Calculations on a zirconium-for-niobium substitution (Zr_Nb) (next to 12 Cr, 3 Nb and 1 W) in Nb3WCr8 (space group P3m1) (1/9 substitution) with r²SCAN+rVV10 (remark: doubtful: it includes the strain energy of another functional's geometry) yield a substitution energy of 0.05 eV. With HISS, we obtain for the HfPdCu(110) surface (space group I4mm) (film thickness 7.1 Å) (remark: doubtful: it includes the strain energy of another functional's geometry) a surface energy of 1.77 J/m². With DFT (r2SCAN), we obtain for a gold-for-zinc substitution (Au_Zn) (site 3 of 5) in Zn15In (space group P-6m2) (1/45 substitution) a density of states within about 0.4 eV of the Fermi level of 0.197 states/eV per atom. With SCAN+rVV10, we obtain for the ScIn4N5(100) surface (space group I4/m) (film thickness 14.6 Å) an ionization potential of 4.55 eV. With DFT (LDA), we obtain for neutral interstitial nitrogen (N_i) in Zr4TiC5 (space group R-3m) (30-atom cell, μi = μi(pure element)) (remark: doubtful: it includes the strain energy of another functional's geometry) a defect formation energy of 0.49 eV. Calculations on a neutral Ni vacancy (site 3 of 3) in Ca2Ni3P4 (space group P-4m2) (36-atom cell, from the pure elements) with DFT (r2SCAN) yield a defect formation energy of 1.21 eV. With hybrid DFT (HSE06), we obtain for the MgWRh2(110) surface (space group P4/mmm) (film thickness 10.1 Å) a density of states within about 0.2 eV of the Fermi level of 0.439 states/eV per atom. With PBEsol+DMFT, we obtain for SnNi2Se3 (space group P-3m1) a largest lasting moment of a d shell in the paramagnet of 0.311 μB, a largest instantaneous moment of a d shell of 1.091 μB and a mass enhancement of the quasiparticles of 1.312. With GW (G0W0@HSE06), we obtain for a 2D form of gray As (space group R-3m) (thickness 1 layer) a calculated band gap of 3.18 eV. In the lab, bulk As (Cmce) shows a band gap of 0.29 eV (quoted from a scanning tunnelling study). Calculations on neutral antisite germanium on the niobium sublattice (Ge_Nb) in half-Heusler NbIrGe (space group F-43m) (cell size N_atoms = 24) with mBJ (remark: doubtful: the moment doesn't fit the electron count, so bands are partly filled on this k-mesh) yield a net spin moment of the cell of 0.882 μB and a largest spin moment on one atom of 0.058 μB. Calculations on the Pd3In(311) surface (space group Pm-3m) (film thickness 4.8 Å) with r²SCAN+SOC yield a calculated band gap of 0.00 eV. Calculations on the Ag2HgGeS3Te(010) surface (space group Cm) (film thickness 8.0 Å) with hybrid DFT (HSE06) yield a mean distance to the nearest neighbour of 2.372 Å, a distance between the film's outermost nuclei of 7.853 Å and a shortest distance between two atoms of 2.155 Å. Calculations on FeRh4AuGa2 (space group P4/mmm) with DFT (r2SCAN) (remark: doubtful: it relaxed to a cell whose proportions differ from the given one's by over 8%) yield a density of states within about 0.4 eV of the Fermi level of 0.499 states/eV per atom, a spin polarisation near the Fermi level of -29.46 % and a largest spin moment on one atom of 3.456 μB. Calculations on the V2MoO6(100) surface (space group P42/mnm) (film thickness 7.0 Å) with DFT (r2SCAN) yield a work function of 5.92 eV. Calculations on the CuSn2(111) surface (space group Fm-3m) (film thickness 11.1 Å) with BEEF-vdW (remark: doubtful) yield a density of states within about 0.2 eV of the Fermi level of 0.524 states/eV per atom. Calculations on I substituting for Te in V3Te (space group Pm-3n) (1 in 8) with DFT (r2SCAN) yield a density of states within about 0.4 eV of the Fermi level of 0.630 states/eV per atom. With DFT (r2SCAN), we obtain for a copper-for-iridium substitution (Cu_Ir) (11-fold site) in Ir3Si2 (space group P-3m1) (1/18 substitution) a lattice constant a of 3.977 Å, a lattice constant c of 5.137 Å, a mean distance from the doped site to its 11 nearest neighbours of 2.674 Å and a change in volume per atom of -0.171 %. With DFT (r2SCAN), we obtain for a neutral vacancy on the zinc sublattice (V_Zn) (site 3 of 3) in Ba2Au3Zn4Sn (space group P-4m2) (cell size N_atoms = 30) a mean outward shift of the defect site's first shell of neighbours of -0.080 Å and a largest shift of a host atom of 0.396 Å. With DFT (r2SCAN), we obtain for Pd2ZnIn2 (space group P4/mbm) an energy of formation of -0.46 eV per atom. Calculations on a selenium-for-arsenic substitution (Se_As) (next to 1 As and 5 In) in InGaAs2 (space group Amm2) (1/24 substitution) with DFT-PBEsol yield a lattice constant a of 16.73 Å, a lattice constant b of 5.492 Å, a lattice constant c of 5.552 Å, a mean distance from the doped site to its 6 nearest neighbours of 2.817 Å and a change in volume per atom of 0.797 %. Calculations on the (11-20) surface of KCuTe (space group P63/mmc) (11.0 Å film) with DFT-PBEsol yield a calculated smallest direct gap of 1.323 eV. With DFT (r2SCAN), we obtain for neutral antisite antimony on the gallium sublattice (Sb_Ga) (site 5 of 5) in Ga5Al2As4Sb3 (space group P1) (42-atom cell, μi = μi(pure element)) a defect formation energy of 2.17 eV. With HISS, we obtain for a sheet of AgC4N3 (space group Ima2) (1 layer) a calculated smallest direct gap of 5.322 eV and a hole mass (harmonic mean over directions) of 1.226 m_e. Calculations on Ta2N (space group P-31m) with DFT (r2SCAN) yield a lattice constant a of 5.288 Å and a lattice constant c of 4.936 Å. In experiments on Ta2N (P-31m), a = 5.255, c = 4.919 Å (trigonal). With DFT (r2SCAN), we obtain for the HfZr3N2(010) surface (space group Amm2) (film thickness 15.2 Å) a surface energy of 2.23 J/m². Calculations on TaSe3 (space group P21/m) with DFT (LDA) yield a density of states within about 0.4 eV of the Fermi level of 0.203 states/eV per atom. Calculations on Ta3NbC4 (space group Pm-3m) with DFT (LDA) yield a density of states within about 0.4 eV of the Fermi level of 0.326 states/eV per atom. Calculations on the (10-10) surface of Fe (space group P6/mmm) (4.5 Å film) with DFT-PBEsol (remark: doubtful) yield a shortest distance between two atoms of 2.365 Å. With hybrid DFT (HSE06), we obtain for the Cd6S2Se3Te(10-10) surface (space group P31m) (film thickness 19.3 Å) a calculated band gap of 2.05 eV. With PBEsol+DMFT, we obtain for the Y2IrNiAl(100) surface (space group Imm2) (film thickness 4.1 Å) a largest lasting moment of a d shell in the paramagnet of 0.020 μB, a largest instantaneous moment of a d shell of 0.988 μB and a mass enhancement of the quasiparticles of 1.024. With DFT (r2SCAN), we obtain for a nitrogen-for-oxygen substitution (N_O) in CaLa2O4 (space group Fd-3m) (1/32 substitution) a lattice constant a of 10.15 Å, a mean distance from the doped site to its 4 nearest neighbours of 2.484 Å and a change in volume per atom of 0.279 %. Calculations on an antimony-for-silicon substitution (Sb_Si) in wurtz-stannite Cu2CdSiS4 (1/4 substitution) with DFT (LDA) (remark: doubtful: it includes the strain energy of another functional's geometry) yield a substitution energy of 2.78 eV.